Computed values

rhombohedral BiLuO3 (#148), at the lattice parameters of LaBiO3 by r2SCAN → calculated smallest valence-to-conduction band gap at the same k-point 3.546 eV
LaGaSe2 (Pmc21) by r2SCAN → me* 0.58 m₀
trigonal SnAl2BaO6 (#164) by r²SCAN+D3(BJ) → harmonic mean of the directional hole effective masses 2.927 m₀
rhombohedral ZnNiAuSr (#160) by r2SCAN → electronic DOS in a window of about ±0.2 eV centered on the Fermi energy 0.550 states/eV per atom, Fermi velocity averaged over the Fermi surface 4.852 10⁵ m/s, intraband plasma frequency ωp (isotropic average) 4.414 eV, bare in-plane plasma frequency ωp,ab 5.136 eV, ωp ∥ c 2.389 eV, ρ0λ averaged over transport directions 14.49 10⁻¹⁶ Ω m²
monoclinic RuTa5 (#12), +3% [010] uniaxial strain by PBEsol → V/N 17.0 Å3/atom
orthorhombic SrGe4Se5 (#71) by OFR2 → harmonic mean of the directional hole effective masses 0.127 m₀
triclinic Pb2ZnBeSb2As2 (#1) by r2SCAN → electronic DOS in a window of about ±0.4 eV centered on the Fermi energy 0.125 states/eV per atom, highest zone-center phonon frequency of the computed cell 494.6 1/cm
orthorhombic GaSc2N3 (#47), at the lattice parameters of Sc2InN3 by PBEsol → calculated band gap 0.51 eV
orthorhombic Co2LuLaSi2 (#74) by PBEsol → V/N 17.7 Å3/atom
B19 RhMo (#51) by OFR2 → V/N 14.3 Å3/atom
orthorhombic GaAl3Si2O10 (#34) by r2SCAN → mean electronic dielectric constant ε∞ 2.755, static refractive index n(0) averaged over directions 1.660
GaAlBAs3 (P3m1), +3% biaxial strain in the (0001) plane by r2SCAN → calculated smallest valence-to-conduction band gap at the same k-point 0.309 eV
rhombohedral Zn6CdS7 (#160) by r2SCAN (remark: without LO-TO splitting) → maximum zone-center phonon frequency (no LO-TO splitting) 348 1/cm
rhombohedral Cu3Ag2 (#166) by PBEsol → elastic modulus C33 199.6 GPa, elastic modulus C44 35.54 GPa, intraband plasma frequency ωp (isotropic average) 6.833 eV, bare in-plane plasma frequency ωp,ab 7.122 eV, ωp ∥ c 6.213 eV, ρ0λ averaged over transport directions 10.33 10⁻¹⁶ Ω m²
hexagonal LiSrAs (#194) by HSE06 → ΔHf -1.15 eV/atom
α-InCuSe2 by SOGGA → V/N 23.8 Å3/atom; vs experimental value: volume = 24.26 Å³/atom (diffraction)